DFT results

Crystal	Symmetry	Case	measured	Method	Remark	Result
ordered SrCaMg0.5Cd0.5P2	Cm	+2% uniaxial strain parallel to [100]	-	GGA-PBEsol	-	electron band mass 0.35 m₀
strontium aluminum oxide (Sr3Al2O6)	I4/mmm	-	Sr3Al2O6 (Pa-3): band gap = 6.3 eV	HSE	-	computed min. direct gap 3.836 eV; directional harmonic mean hole mass ⟨1/mh*⟩⁻¹ 1.046 m₀
tungsten manganese germanide (WMn2Ge)	P4/mmm	-	-	LDA	-	lowest zone-center optical phonon frequency (negative if imaginary) 122.9 cm-1
SrIn2SnO6	R-3	-	-	r²SCAN	-	polycrystalline shear modulus in the Voigt-Reuss-Hill approximation 50.69 GPa; E_Hill 129.5 GPa; stiffness matrix element C11 239.5 GPa; stiffness matrix element C12 89.80 GPa; stiffness matrix element C13 40.71 GPa
K2O	Pnma	-	-	GGA-PBEsol	-	lowest zone-center optical phonon frequency (negative if imaginary) 61.85 cm-1; strong-absorption onset (α = 10 μm⁻¹) 3.673 eV; 589 nm reflectivity 11.05 %; n at 589 nm 1.996; optical extinction coefficient at a wavelength of 589 nm 0.000; n at 193 nm 1.416
tantalum platinum selenide (TaPtSe4)	P2/m	-	-	rev-vdW-DF2	-	E_form -0.46 eV per atom
intermetallic RuCo4NiGa2	R-3m	-	-	PET-OMat-S (machine-learned potential)	-	lowest zone-center optical phonon frequency (negative if imaginary) 103.3 cm-1
In5As2P2Sb	P1	P1 order with 56% unlike pairs	-	MACE-MPA-0 (machine-learned potential)	-	volume per atom 29.4 Å³/atom
copper tantalum antimonide (CuTa2Sb3)	P-4m2	-	-	LDA	-	computed band gap 0.00 eV
intermetallic Co2Ni3Al3	Amm2	at p = 5 GPa	-	GGA-PBEsol	-	magnetic moment 0.12 μB per atom
YGe2	C2/m	-	-	LDA	doubtful: it includes the strain energy of another functional's geometry	E_form -0.60 eV per atom
ordered MoReS2.5Te0.5Se	Pm	+1.5% uniaxial strain parallel to [100]	-	HSE06+D3(BJ)	-	computed band gap 0.00 eV
cobalt palladium platinum telluride (CoPd2PtTe6)	R-3	-	-	SOGGA	-	volume per atom 21.9 Å³/atom
SSb2Te2	P2/m	-2% uniaxial strain parallel to [010]	-	rev-vdW-DF2	-	volume per atom 29.8 Å³/atom
titanium palladium germanide (TiPdGe)	P-62m	+2% uniaxial strain parallel to [1-100]	-	HSE	-	near-Fermi-level density of states (DOS, window half-width ≈ 0.2 eV) 0.198 states/eV per atom; strain energy per atom 3.146 meV/atom; applied uniaxial stress (σ > 0 for tension) 3.199 GPa
C10H20MgO12	P-1	-	-	DD-r2SCANH	-	computed band gap 6.19 eV
intermetallic Mo3MnIr4	Cmmm	-	-	r²SCAN	doubtful	near-Fermi-level density of states (DOS, window half-width ≈ 0.2 eV) 0.727 states/eV per atom; spin polarization near the Fermi level -2.44 %; maximum atom-resolved spin moment 3.299 μB
ordered Al3Te3.5Se0.5	Pm	at p = 1 GPa	-	BEEF-vdW	-	computed band gap 0.00 eV
ordered Sn2Ge2H3Cl5	P-1	-	-	MS0	doubtful	directional harmonic mean hole mass ⟨1/mh*⟩⁻¹ 6.299 m₀
CuV3O8	C2/m	-1% biaxial strain in the (010) plane	-	r2SCAN+D3(BJ)	-	maximum atom-resolved spin moment 0.836 μB
BeCdSe3TeZn2	Pm	-	-	SevenNet-0 (machine-learned potential)	-	polycrystalline shear modulus in the Voigt-Reuss-Hill approximation 15.73 GPa; E_Hill 42.96 GPa; Poisson's ratio (Voigt–Reuss–Hill average) 0.366; vL (polycrystal) 3.787 km s⁻¹; polycrystalline shear wave velocity 1.742 km s⁻¹; θD^el 200.7 K
Fe4TiSi3	P4/mmm	-1% biaxial strain in the (001) plane	-	r²SCAN	-	volume per atom 10.6 Å³/atom
MnPb4Se2Te3	I4mm	(001)-plane biaxial strain: +2.4%	-	GGA-PBEsol	not the ground state	maximum atom-resolved spin moment 4.389 μB; strain energy per atom 12.10 meV/atom; average in-plane stress (tensile positive) 2.574 GPa
SnS2	R-3m	at 2 GPa	SnS2 (P-3m1) at ambient pressure: smallest direct gap = 2.88 eV (optical measurement)	HSE06+D3(BJ)	-	computed min. direct gap 2.477 eV